Simulation summary

When ZrTi3Si4 in Cm is calculated with PBEsol, the lowest optical phonon at the zone centre (negative if imaginary) is 157.2 cm⁻¹.
When LaAuZn3 in I4mm is calculated with PBEsol, the formation energy is -0.44 eV per atom.
When RuNiAgAl2 in I4mm (+2.25% biaxial strain parallel to (001)) is calculated with PBEsol, the resistivity at 300 K is 12.7 μΩ cm.
When HfVB2 in Amm2 is calculated with MS-B86bl, the density of states within about 0.2 eV of the Fermi level is 0.427 states/eV per atom and the mean Fermi velocity is 4.018 10⁵ m/s.
When BaSr2InO in P4/mmm is calculated with PBEsol, the elastic constant C33 is 73.50 GPa, the elastic constant C44 is 28.02 GPa, the Drude plasma energy (mean over directions) is 2.881 eV, the Drude plasma energy (in the basal plane) is 3.043 eV, the Drude plasma energy (along c) is 2.525 eV and the resistivity times mean free path, ρλ (mean over directions) is 21.54 10⁻¹⁶ Ω m².
We ran HSE06 on WNi3In2 in P4/mmm and found that its elastic constant C33 is 202.7 GPa, its elastic constant C44 is 92.87 GPa, its Poisson's ratio (Hill average) is 0.338, its longitudinal speed of sound in a polycrystal is 4.662 km/s, its transverse speed of sound in a polycrystal is 2.309 km/s and its elastic Debye temperature is 317.7 K.
We ran PBEsol on BeNbOsGa in F-43m (remark: without LO-TO splitting) and found that its highest zone-center phonon frequency is 349 cm⁻¹.
When InAl3N4 in P3m1 (at 8 GPa) is calculated with r2SCAN, the volume is 11.2 Å³ per atom.
We ran HSE06 on BaAuGa3 in I4mm and found that its lowest optical phonon at the zone centre (negative if imaginary) is 67.51 cm⁻¹.
We ran MACE-MPA-0 (machine-learned potential) on CoZnSi in P21/m and found that its formation energy is -0.27 eV per atom.
We ran r2SCAN on Y2MnRu3Si4 in C222 and found that its formation energy is -0.89 eV per atom.
We ran r2SCAN+D4 on In5As2Sb3 in Imm2 (-1.5% biaxial strain in the (001) plane) and found that its volume is 31.6 Å³ per atom.
When K2Na2SiO4 in C2/m is calculated with LDA, the mean electron effective mass is 0.33 electron masses.
When BaSrCuO2Se in I4/mmm (+1.5% biaxial strain parallel to (001)) is calculated with PBEsol+DMFT, the calculated band gap is 0.00 eV.
Experiment gives TiO2 (I41/amd) a volume of 12.01 Å³/atom (diffraction). We ran PET-OMAD-S (machine-learned potential) on anatase (titania) and found that its volume is 11.3 Å³ per atom.
We ran r2SCAN on SrZn3S4 in P4/mmm and found that its volume is 19.7 Å³ per atom.